Pb6HgZnSe8 (space group P2/m), -1.2% biaxial strain in the (001) plane by MACE-MPA-0 (machine-learned potential) => volume 29.7 Å³ per atom
SrNbO3 (space group Imma) by GGA-PBEsol => volume 12.9 Å³ per atom; vs observed: SrNbO3 (Pnma): volume = 13.07 Å³/atom (diffraction)
Sb4Se3Te3, 2D slab, +4.5% in-plane biaxial strain by LAK (remark: doubtful) => electron affinity 4.51 eV
Ca4PSbO (space group I4mm) by GGA-PBEsol => hole mass (harmonic mean over directions) 0.332 m_e